First-principles data

MACE-MPA-0 (machine-learned potential) gives Mo1 N4 Ta2 W1 in Pmm2 an enthalpy of formation of -0.70 eV per atom.

EV93 predicts that Ge1 Mg3 P4 Rb2 in C222 has a CBM effective mass of 0.52 mₑ.

DFT (PBEsol) predicts that Al1 O1 Sc3 in Pm-3m has an enthalpy of formation of -1.55 eV per atom.

PET-MAD-S 1.6 (machine-learned potential) predicts that CaInSeS in R3m (on the lattice of CaYSeS) (remark: without LO-TO splitting) has a highest optical phonon frequency at Γ of 245 1/cm.

PET-OMat-S (machine-learned potential) predicts that Bi1 Pb2 Sr1 in P4/mmm (-0.8% biaxial strain in the (110) plane) has an energy relative to the unstrained structure of 0.688 meV/atom and an average in-plane stress (σxx + σyy)/2 (tensile > 0) of -0.428 GPa.

r2SCAN meta-GGA gives Y4AsBi2Sb in Cmmm a volume of 29.4 Å³/atom.

HSE06 hybrid DFT predicts that Ba4 Ge3 O12 Sn1 in P1 has a hole effective mass (harmonic mean over directions) of 3.394 mₑ and a ΔH_mix relative to BaGeO₃ (P212121) and BaSnO₃ (P212121) of 16.16 meV/atom.

r2SCAN meta-GGA gives VS2 in Pa-3 a frequency of the lowest Γ-point optical mode (negative values denote imaginary frequencies) of 153.7 1/cm.

r2SCAN+rVV10 predicts that Al6 Co1 Pd4 Ru1 in I4/mmm (remark: doubtful: the cell and its end members may not have kept one structure) has a ΔH_mix relative to CoPd₂Al₃ (P4/mmm) and RuPd₂Al₃ (P4/mmm) of 8.572 meV/atom.

r2SCAN meta-GGA gives zirconium monosilicide in Fm-3m (remark: without LO-TO splitting) a highest optical phonon frequency at Γ of 350 1/cm.

rMGGAC gives K2 Li1 Na1 S2 in P-4m2 a CBM effective mass of 0.37 mₑ.

HSE06 hybrid DFT predicts that Pt2 Ta1 in Cmcm has a volume of 16.0 Å³/atom. Experimentally, it has a volume of 15.90 Å³/atom (diffraction).